Computed values

Ca3 O8 V2 [C2/m], Zr_V center, 1-in-8 replacement / r²SCAN / substitutional energy 1.88 eV
Bi2 Mo1 O6 [Aea2] / PET-OMat-S (machine-learned potential) / atomic volume 14.6 Å³/atom; vs measured: Bi2 Mo1 O6 (Pca21): volume 13.62 Å³/atom (diffraction)
Sc4SiSe3 [I4/mmm], neutral Si vacancy, 32-atom cell / MS-PBEl / DOS near E_F (about ±0.4 eV) 0.469 states/eV per atom
4Hc-TaSe2, Ti_Ta center (site 1 of 2), 1-in-16 replacement / optPBE-vdW (remark: doubtful: the cells may differ in a second way, such as a distortion that only some of them made, so their differences needn't come from the stated change) / DOS near E_F (about ±0.4 eV) 0.634 states/eV per atom
In2 Te1(010) slab [Cmcm], film thickness 6.5 Å / r²SCAN / average nearest-neighbour interatomic distance 2.984 Å / vertical distance between the film's topmost and bottommost nuclei 4.813 Å / minimum distance between any two atoms 2.908 Å
La2AsTe [P4/mmm], (110) surface, 12.5 Å film / HSE06 (remark: doubtful: it includes the strain energy of another functional's geometry) / surface energy 0.44 J/m^2
Ca1 Cl6 Cs1 Sb1(11-20) slab [P312], film thickness 14.0 Å / HSE06 / calculated E_g 4.24 eV
Ga1 O3 Sc1 [P63cm] / HSE06 / calculated E_g 4.98 eV
In1 Sn1 [Pmmn], Zn_In center, Zn doping level: 12.5% / GGA-PBEsol / average distance from the impurity site to the 12 nearest atoms 3.258 Å / ΔV_atom/V_atom -2.074 %
Ir1 Ta1 Ti2(110) slab [P4/mmm], film thickness 8.7 Å / WC (remark: doubtful: it includes the strain energy of another functional's geometry) / surface energy 2.33 J/m^2
H6 Li1 Na2 Rh1 [P-3m1], V_Li^{0} center, 60-site supercell, all Δμ = 0 relative to the elemental phases / HSE06 (remark: doubtful: it includes the strain energy of another functional's geometry) / formation energy E_f 4.76 eV
Mo2 S3 Se3 W1 [P3m1], vanadium atom occupying a Mo lattice site (next to 3 S and 3 Se), 1-in-8 replacement / TM (remark: doubtful) / calculated largest energy gap near the Fermi level 0.288 eV
CaGe3 [I4/mmm], (101) surface, 12.6 Å film / LDA (remark: doubtful: it includes the strain energy of another functional's geometry) / surface energy 0.83 J/m^2
In6PAs4Sb [P3m1], neutral As vacancy (site 2 of 4), 36-atom cell / r²SCAN / calculated HOMO-LUMO gap 0.000 eV
Co3 Ru1 [P-6m2] / LDA / DOS near E_F (about ±0.2 eV) 1.114 states/eV per atom / mean Fermi velocity ⟨v_F⟩ 3.259 10⁵ m/s / spin polarization near the Fermi level -14.00 % / largest atomic spin magnetic moment 1.521 μ_B
ordered Hf0.6Ti0.4S2 [C2/m] / PET-MAD-S 1.6+D3(BJ) (machine-learned potential) / atomic volume 21.0 Å³/atom
MgIn2As2 [P63/mmc], (11-20) surface, 8.1 Å film / r²SCAN / average nearest-neighbour interatomic distance 2.636 Å / vertical distance between the film's topmost and bottommost nuclei 6.713 Å / minimum distance between any two atoms 2.582 Å
ScV2 [I4/mmm], (110) surface, 6.7 Å film / r²SCAN / surface energy 2.14 J/m^2
Ag1 Co7 [Cm] / GGA-PBEsol / calculated E_g 0.00 eV
AuAg3In [R3m], (11-20) surface, 10.4 Å film / LDA / DOS near E_F (about ±0.2 eV) 0.384 states/eV per atom
Cu1 Ni4(110) slab [I4/m], film thickness 3.9 Å / HSE06 / calculated E_g 0.00 eV
Cs1 Hg1 Na1 S2 [C2/m], H_i^{0} center, 30-site supercell, all Δμ = 0 relative to the elemental phases / HSE06 (remark: doubtful: it includes the strain energy of another functional's geometry) / formation energy E_f 1.37 eV
pyrochlore-type In2Si2O7, Sb_Si center, 1-in-8 replacement / r²SCAN (remark: doubtful) / substitutional energy 5.94 eV
C2 In1 Nb4 Ni1 [P-6m2] / GGA-PBEsol / bulk elastic modulus 198 GPa